RbNaLi2O2 (space group Pmn21), +1.2% uniaxial deformation along [001] / PBE0@PBE / calculated band gap 3.80 eV
VPtSi (space group F-43m), fixed VNiSi cell / MACE-MPA-0 (machine-learned potential) / longitudinal wave speed cL in a polycrystal 6.138 km/s / vt (polycrystal) 1.610 km/s / Debye temperature ΘD from the average sound velocity 228.5 K
GeZrSi2O8 (space group I-4m2), on the lattice of NbZrSi2O8 / DFT-PBE / calculated band gap 1.02 eV
laitakarite (Bi4Se3) (space group R-3m), -0.8% biaxial strain in the (0001) plane / GFN1-xTB (tight binding) / volume 27.3 Å³ per atom; vs measured: unstrained Bi4Se3 (R-3m): volume 30.08 Å³/atom (diffraction)
Nb5Mn5Si6 (space group P31m) / DFT (r2SCAN) (remark: doubtful: it includes the strain energy of another functional's geometry) / heat of formation -0.44 eV per atom
CdZn3S2Se2 (space group R3m), (11-20) in-plane biaxial strain of +1.2% / Stillinger-Weber (force field) / ΔE vs. the undeformed cell 2.587 meV/atom / mean biaxial stress (tension positive) 1.492 GPa
Ge2GaSbTe5 (space group R3m) / rev-vdW-DF2 / calculated band gap 0.00 eV
In2NAs (space group R3m) / optB88-vdW / DOS within ~0.2 eV of EF 0.201 states/eV per atom / mean carrier speed at the Fermi energy 3.634 10⁵ m/s